First-principles data

TbNiIn<sub>2</sub> in Cmcm, No. 63
functional: r2SCAN meta-GGA
formation energy from the elements: -0.5 eV per atom

Li<sub>2</sub>BaCdP<sub>2</sub> in P3m1, No. 156
functional: r2SCAN meta-GGA
formation energy from the elements: -0.9 eV per atom

CsBiF<sub>4</sub> in Pnma, No. 62
functional: rev-vdW-DF2
formation energy from the elements: -2.7 eV per atom

K3SrB5O10 in P-1
functional: r2SCAN+rVV10
formation energy from the elements: -2.7 eV per atom

Heusler Ni<sub>2</sub>MnAl
functional: r2SCAN meta-GGA
formation energy from the elements: -0.5 eV per atom
experiment: Ni2MnAl (alloy, Pm-3m): formation enthalpy -128 kJ/mol (high-temperature direct reaction calorimetry)

Na4BaTe2 in R3m
functional: r2SCAN+rVV10
formation energy from the elements: -1.0 eV per atom

Nb<sub>3</sub>O<sub>7</sub>F in Cmm2, No. 35
functional: r2SCAN meta-GGA
formation energy from the elements: -2.9 eV per atom

Li<sub>2</sub>Ca<sub>2</sub>(CO<sub>3</sub>)<sub>3</sub> in C2, No. 5
functional: r2SCAN meta-GGA
formation energy from the elements: -2.3 eV per atom

TiBeB in P63/mmc
functional: r2SCAN meta-GGA
formation energy from the elements: -0.6 eV per atom

Ag<sub>2</sub>GaSe<sub>2</sub>I in Cc, No. 9
functional: r2SCAN+rVV10
formation energy from the elements: -0.4 eV per atom

Ba<sub>3</sub>Sr<sub>2</sub>Ge<sub>3</sub> in P1, No. 1
functional: r2SCAN meta-GGA
formation energy from the elements: -0.6 eV per atom

zircon-type samarium vanadate
functional: r2SCAN meta-GGA
formation energy from the elements: -3.3 eV per atom

Li<sub>2</sub>ReRu<sub>2</sub>Ir<sub>3</sub> in P-6m2, No. 187
functional: r2SCAN meta-GGA
formation energy from the elements: -0.1 eV per atom

Nd<sub>8</sub>Ti<sub>8</sub>O<sub>19</sub>Se<sub>9</sub> in Pm, No. 6
functional: r2SCAN meta-GGA
formation energy from the elements: -3.0 eV per atom

LiBi<sub>2</sub>VO<sub>6</sub> in R3, No. 146
functional: r2SCAN meta-GGA
formation energy from the elements: -1.9 eV per atom

Al(SCN)S in P-1, No. 2
functional: r2SCAN+rVV10
formation energy from the elements: -0.5 eV per atom

Ba<sub>2</sub>Ni<sub>9</sub>B<sub>6</sub> in R-3c, No. 167
functional: r2SCAN meta-GGA
formation energy from the elements: -0.3 eV per atom

scheelite-type RbTcO4 in I41/a
functional: r2SCAN meta-GGA
formation energy from the elements: -1.8 eV per atom

Ni<sub>4</sub>Ga<sub>3</sub>Si in R3, No. 146
functional: r2SCAN meta-GGA
formation energy from the elements: -0.4 eV per atom

NbCl<sub>3</sub> (niobium trichloride) in P-62m, No. 189
functional: rev-vdW-DF2
formation energy from the elements: -1.4 eV per atom
experiment: NbCl3 (phase not stated): formation enthalpy -139 kcal/mol (298 K)

MgBCH in Pmn2<sub>1</sub>, No. 31
functional: r2SCAN meta-GGA
formation energy from the elements: -0.2 eV per atom

Ca2CoMnO6 in R-3
functional: r2SCAN+U
formation energy from the elements: -2.2 eV per atom

TbInTa<sub>2</sub>O<sub>8</sub> in P2, No. 3
functional: GGA-PBEsol
formation energy from the elements: -2.9 eV per atom

RbNaZn2Bi2 in P-3m1
functional: r2SCAN meta-GGA
formation energy from the elements: -0.3 eV per atom